Lattice constant a: theory against experiment

β-H2NiO2. In the lab it is 3.13 Å (hP3) and 3.131 Å (theophrastite). Calculations give 3.143 Å with rev-vdW-DF2, 3.113 Å with r2SCAN+rVV10 and 3.178 Å with rVV10.

ScRhGe (P-62m). Measurements give 6.672 Å. Calculations give 6.663 Å with r²SCAN.

BaAl4 (I4/mmm). In the lab it is 4.57 Å (Al4Ba type), 4.54 Å (body-centred tetragonal), 4.566 Å (body-centred tetragonal BaAl4 type) and 4.53 Å (tetragonal). Calculations give 4.559 Å with r²SCAN, 4.58 Å with GGA-PBE, 4.519 Å with GGA-PBEsol and 4.477 Å with LDA.

TbMn6Sn6 (P6/mmm). In the lab it is 5.53 Å (hexagonal HfFe6Ge6 type, single crystal, single-crystal X-ray diffraction), 5.53 Å (295 K, powder X-ray diffraction), 5.531 Å and 5.533 Å (HfFe6Ge6-type hexagonal, 300 K, powder XRD). Calculations give 5.455 Å with GGA-PBE.

La3Cu3Bi4 (I-43d). In the lab it is 9.97 Å. Calculations give 10.08 Å with r²SCAN and 9.943 Å with GGA-PBEsol.

GeO2 (P43212). Experiment gives 4.99 Å (α-cristobalite type). Calculations give 4.981 Å with GGA-PBEsol and 5.078 Å with GGA-PBE.

EuCu5In (R-3m). Measurements give 5.093 Å. Calculations give 5.153 Å with PBE+U.

rhombohedral BaCeO3 (R-3c). Experiment gives 6.262 Å (diffraction). Calculations give 6.27 Å with r²SCAN.

A-type Pm2O3. Experiment gives 3.81 Å (A-form (hexagonal)). Calculations give 3.806 Å with r²SCAN and 3.785 Å with GGA-PBEsol.

Cs2NaGdF6 (Fm-3m). Experiment gives 9.125 Å (single crystal, 293 K, single-crystal X-ray diffraction). Calculations give 9.267 Å with PBE+U.

KAuSe2 (P4/mbm). Measurements give 7.699 Å (diffraction). Calculations give 7.888 Å with HSE06 and 7.777 Å with r²SCAN.

Cs2PdC2 (P-3m1). In the lab it is 5.624 Å (X-ray powder diffraction). Calculations give 5.458 Å with LDA, 5.674 Å with r²SCAN, 5.588 Å with GGA-PBEsol, 5.706 Å with HSE06 and 5.74 Å with GGA-PBE.

Rb3PdF5 (P4/mbm). Measurements give 7.467 Å (Rb3PdF5 type) and 7.462 Å (tetragonal, single crystal). Calculations give 7.409 Å with r²SCAN.

Tl2HgSnTe4 (I-42m). In the lab it is 8.397 Å (tetragonal). Calculations give 8.626 Å with r²SCAN and 8.624 Å with HSE06.

YOBr (P4/nmm). In the lab it is 3.838 Å. Calculations give 3.804 Å with GGA-PBEsol, 3.818 Å with HSE06+D3 and 3.84 Å with r²SCAN.

tetragonal SrCuO2. In the lab it is 3.93 Å (tetragonal). Calculations give 3.906 Å with r²SCAN, 3.852 Å with LDA, 3.894 Å with GGA-PBEsol and 3.951 Å with GGA-PBE.